BiCuO2 [P63/mmc] was studied in PBEsol, where its photon energy at which the absorption coefficient reaches 10 μm⁻¹ equals 2.039 eV, its optical reflectivity at a wavelength of 589 nm equals 29.82 %, its RI at 589 nm equals 3.291, its extinction coefficient at 589 nm equals 0.587, its RI at 193 nm equals 1.385 and its extinction coefficient at 193 nm equals 1.593. Ir3Co2 [I4/mmm] was studied in PBEsol+DMFT, where its highest long-lived on-site d-electron moment in the paramagnetic (PM) phase equals 0.495 Bohr magnetons, its maximum short-time (τ = 0) d-shell moment equals 1.560 Bohr magnetons and its QP mass enhancement equals 1.531. Heusler CrFe2Ga was studied in r²SCAN-L, where its net spin moment equals 0.25 μB/atom. When it is measured, the saturation moment per atom is 0.65 μB (L2_1). Within optB88-vdW, SnGe5Si2 [R3m] is found to have a calculated band gap of 0.00 eV. Within LDA, BeAl2Te3Se [P1] (+1.5% uniaxial strain along [100]) is found to have a calculated band gap of 1.47 eV. Cd2Hg2ZnS5 [R3m] (-1.5% biaxial strain in the (0001) plane) was studied in DD-RSH-CAM, where its calculated lowest direct band-gap energy E_dir equals 1.436 eV. Within rVV10, C2F4S2 [P21/c] (remark: without LO-TO splitting) is found to have a maximum zone-center phonon frequency (no LO-TO splitting) of 1057 cm⁻¹. ZnAlPS [R3m] was studied in TASK, where its m_e* equals 0.37 m0. Within PET-OMAD-S (machine-learned potential), Cs2HgSnTe4 [I-42m] is found to have a polycrystalline shear modulus in the Voigt-Reuss-Hill approximation of 8.51 GPa, a VRH Young's modulus of 21.58 GPa, a single-crystal elastic constant C11 of 28.78 GPa, a single-crystal elastic constant C12 of 8.46 GPa, a single-crystal elastic constant C13 of 6.47 GPa and a single-crystal elastic constant C33 of 39.75 GPa. NaScCdH6 [P-6] was studied in DD-RSH-CAM, where its calculated band gap equals 3.66 eV. HfZr2S3Se3 [P3m1] (on the lattice of TiZr2S3Se3) was studied in LDA, where its calculated band gap equals 0.28 eV. Within PBEsol, HgTl [Pm-3m] is found to have a calculated density of 12.74 g/cc, an avg. NN distance r_NN of 3.248 Å, a lattice parameter a of 3.751 Å and a mean bond length between the Hg site and its 8 nearest neighbours of 3.248 Å. Experimentally, it has a = 3.715 Å (diffraction). Within PBEsol, magnetite (Fe3O4) [Fd-3m] (remark: doubtful: the run may have ended in a false, metastable or unconverged electronic or spin state) is found to have a largest local magnetic moment (spin contribution) of 3.148 Bohr magnetons. When it is measured, the ordered moment is 3.82 μB (single crystal, for Fe, 298 K, A (tetrahedral) site, 1.2% Ti, room temperature uncertain). Hg4CdSe4Te [Imm2] was studied in r2SCAN, where its calculated density equals 7.371 g/cc, its avg. NN distance r_NN equals 2.694 Å, its lattice parameter a equals 4.440 Å, its unit-cell edge length b equals 4.440 Å, its c lattice constant equals 31.04 Å and its mean bond length between the Cd site and its 4 nearest neighbours equals 2.740 Å. Within r2SCAN, NbPtAl2 [P4/mmm] (+0.75% uniaxial strain along [001]) is found to have a lattice parameter a of 2.909 Å, a c lattice constant of 7.342 Å, a calculated density of 9.139 g/cc, an avg. NN distance r_NN of 2.702 Å, a minimum first-shell distance around Nb of 2.877 Å and a longest center-to-vertex distance in the Nb coordination polyhedron of 2.909 Å. AlScZr2 [Pmm2] was studied in r2SCAN, where its E_form equals -0.20 eV per atom. Within r²SCAN+rVV10, Sn2CdO2Cl2 [C2/m] is found to have a V/N of 21.1 Å³/atom. NaScSTe [Cc] was studied in PBEsol (remark: doubtful: it relaxed to a cell whose proportions differ from the given one's by over 8%), where its calculated band gap equals 1.49 eV. Within PBEsol, Cu8Ga [I4/mmm] (on the lattice of Pd8Ga) (remark: doubtful) is found to have a density of states within about 0.2 eV of the Fermi energy of 0.371 states/eV per atom. AlGaSb2 [R3m] (2 + 2 superlattice) was studied in PBEsol, where its average κ_L at 300 K equals 27.84 W/m·K, its κ_ph(300 K) perpendicular to the c axis equals 29.53 W/m·K, its lattice thermal conductivity parallel to c (300 K) equals 24.47 W/m·K and its average κ_L at 300 K (isotopically pure) equals 28.34 W/m·K. BeZn2 [I4/mmm] was studied in r2SCAN, where its density of states within about 0.2 eV of the Fermi energy equals 0.234 states/eV per atom, its Drude plasma energy ħω_p averaged over directions equals 8.855 eV, its basal-plane Drude plasma energy ħω_p equals 9.131 eV, its c-axis unscreened plasma energy equals 8.274 eV, its ρ_0λ averaged over transport directions equals 8.197 10⁻¹⁶ Ω m² and its resistivity–mean free path product in the basal plane equals 7.689 10⁻¹⁶ Ω m². Within r2SCAN, Al4As3Sb [R3m] (on the lattice of Ga4As3Sb) is found to have an avg. NN distance r_NN of 2.474 Å and a mean bond length between the Al site and its 4 nearest neighbours of 2.508 Å. Within MACE-MPA-0 (machine-learned potential), BiAlO2S [P4mm] is found to have a V/N of 15.4 Å³/atom. Within SevenNet-0 (machine-learned potential), LuAP (LuAlO3) [R-3c] is found to have a V/N of 10.1 Å³/atom.